formula	symmetry	case	theory	result	observed
Sn3Ge3N8	P-6	-	r2SCAN	calculated smallest direct gap 0.961 eV	-
tetragonal Ba2FeNbO6	P4/mmm	P4/mmm ordered phase, 67% dissimilar pairs	r2SCAN	magnetic moment 0.50 μB per atom	-
trigonal GaIn3SSe3	P3m1	(0001) in-plane biaxial strain of +1.6%	PET-OMAD-S+D3(BJ) (machine-learned potential)	lowest optical phonon at the zone centre (negative if imaginary) 22.91 cm⁻¹	-
tetragonal OSSn2	P-4m2	-	LDA	formation energy -0.56 eV per atom	-
tetragonal Ba3In2O6	I4/mmm	-	PBE	volume 18.1 Å³ per atom	volume = 17.29 Å³/atom (diffraction)
rhombohedral Al4C5HfZr	R3m	-	SevenNet-0 (machine-learned potential)	formation energy -0.44 eV per atom	-
orthorhombic HfNb2O8Zr	C222	-	MACE-MPA-0 (machine-learned potential)	lowest optical phonon at the zone centre (negative if imaginary) 68.30 cm⁻¹	-
orthorhombic BrCsF2Tl	Imm2	+1% [001] uniaxial strain	PBE	calculated smallest direct gap 2.485 eV	-